Task: estimate the r2SCAN+D3(BJ) result for 2H-AlN ((0001) biaxial strain, ε = +0.75%).
Answer: total (electronic + ionic) dielectric constant 8.2
In experiments on unstrained AlN (P63mc), the static permittivity is 8.8 (298 K).

Task: estimate the DFT-PBE result for InCuGa2O4 [P-6m2].
Answer: calculated band gap 0.00 eV

Q: What does DFT-PBEsol give for Hf2ZrTi2N5 [Imm2]?
A: The average DOS within approximately ±0.2 eV of the Fermi level is 0.394 states/eV per atom.

Task: estimate the DFT-PBE result for LaBi [Fm-3m].
Answer: cell volume per atom 36.9 A^3/atom

Task: estimate the DFT (LDA) result for rock-salt MgO.
Answer: cell volume per atom 9.0 A^3/atom
Experiment gives it a volume of 9.34 Å³/atom (diffraction).

Task: estimate the SevenNet-0+D3(BJ) (machine-learned potential) result for BaAl2HfO6 [R32].
Answer: lowest Γ-point phonon frequency excluding acoustic modes (imaginary reported as negative) -239.5 cm⁻¹

Q: What does PW91 give for Al4P3N [Amm2]?
A: The calculated band gap is 0.00 eV.

Q: What does DFT-PBE give for ScInN2 [P4/mmm] (+3.6% uniaxial strain along [110], other dimensions held)?
A: The strain energy per atom is 12.51 meV atom⁻¹ and the uniaxial stress (tension positive) is 8.899 GPa.

Task: estimate the WC result for ordered Ga0.5In0.5P0.5Sb0.5 [Pmm2] ((001) biaxial strain, ε = +2%).
Answer: cell volume per atom 27.9 A^3/atom

Task: estimate the DFT (LDA) result for α-SnO.
Answer: average DOS within approximately ±0.2 eV of the Fermi level 0.057 states/eV per atom

Task: estimate the GFN1-xTB (tight binding) result for ordered Ge0.2Si0.8 [R3m].
Answer: lowest Γ-point phonon frequency excluding acoustic modes (imaginary reported as negative) 54.66 cm⁻¹

Task: estimate the DFT-PBE result for sodalite-type Ca4Al6O12S [I-43m].
Answer: ρ_calc 2.410 g/cc, avg. NN distance rNN 1.904 angstrom, unit cell dimension a 9.096 angstrom and Ca-site bond length averaged over the 3 nearest neighbours 2.285 angstrom

Q: What does HSE06@PBE give for BaSnF4 [P4/nmm] (+3% uniaxial strain along [110])?
A: The calculated lowest direct bandgap is 4.231 eV.

Task: estimate the MACE-MPA-0 (machine-learned potential) result for ordered In0.25Ga0.5Al0.25P [Amm2].
Answer: cell volume per atom 22.3 A^3/atom

Q: What does DFT-r2SCAN give for RbNbF3 [Pm-3m] (remark: doubtful: a missing or small moment may come from starting with too little spin, or none)?
A: The average DOS within approximately ±0.4 eV of the Fermi level is 0.994 states/eV per atom.

Task: estimate the DFT-r2SCAN result for CuBiPCl [Pmn21] (remark: doubtful: it includes the strain energy of another functional's geometry).
Answer: enthalpy of formation -0.29 eV per atom